{"formula": "MgSbO2F", "sg": "P21/m", "case": "-2% uniaxial strain along [001]", "xc": "rVV10", "wavenumber of the lowest-lying optical phonon at the Brillouin zone centre (negative if imaginary) [cm⁻¹]": 82.57}
{"formula": "ScHfSb", "sg": "P4/nmm", "xc": "HSEsol+SOC", "calculated energy band gap [eV]": 0.00}
{"formula": "Mg2YNi2", "sg": "No. 139", "xc": "hybrid DFT (HSE06)", "heat of formation [eV/atom]": -0.21}
{"formula": "PtMn", "sg": "P4/mmm", "xc": "LDA (VWN)", "remark": "doubtful: the run may have ended in a false, metastable or unconverged electronic or spin state", "density of states within about 0.4 eV of the Fermi energy [states/eV per atom]": 0.630, "maximum local spin moment [μB]": 3.561, "measured": "ordered moment = 4.3 μB (for Mn, atomically ordered)"}
{"formula": "CaLaPdCu", "sg": "No. 216", "xc": "vdW-DF-C09", "density of states within about 0.2 eV of the Fermi energy [states/eV per atom]": 0.635, "mean magnitude of the group velocity on the Fermi surface [10⁵ m/s]": 4.972}
{"formula": "Mg2Si", "sg": "Fm-3m", "xc": "hybrid DFT (HSE06)", "calculated energy band gap [eV]": 0.57, "measured": "band gap = 0.78 eV (antifluorite, indirect, extrapolated to 0 K, electrical measurements)"}
{"formula": "Ba2OTe", "sg": "No. 129", "xc": "DFT (r2SCAN)", "cell volume per atom [Å³/atom]": 32.4, "measured": "volume = 31.49 Å³/atom (200 K, diffraction)"}
{"formula": "MnRu3Ga2", "sg": "P-3m1", "xc": "WC", "remark": "doubtful: it includes the strain energy of another functional's geometry", "heat of formation [eV/atom]": -0.24}
{"formula": "manganese fluorotitanate (MnTiF6)", "sg": "No. 225", "xc": "MACE-MPA-0 (machine-learned potential)", "remark": "without LO-TO splitting", "top zone-centre optical mode [cm⁻¹]": 629}
{"formula": "CuTe2S", "sg": "No. 8", "xc": "PET-MAD-S 1.6 (machine-learned potential)", "wavenumber of the lowest-lying optical phonon at the Brillouin zone centre (negative if imaginary) [cm⁻¹]": 19.81}
{"formula": "BaScSe2", "sg": "No. 166", "xc": "DFT (PBEsol)", "C13 [GPa]": 49.82, "C33 [GPa]": 106.1, "C44 [GPa]": 53.43, "Drude plasma energy ħω_p averaged over directions [eV]": 3.967, "ħω_p,ab [eV]": 4.055, "intraband plasma energy for polarisation parallel to the c axis [eV]": 3.785}
{"formula": "Pd3Sn", "sg": "No. 59", "xc": "r2SCAN-L", "cell volume per atom [Å³/atom]": 16.4, "measured": "Pd3Sn (Pm-3m): volume = 15.71 Å³/atom (diffraction)"}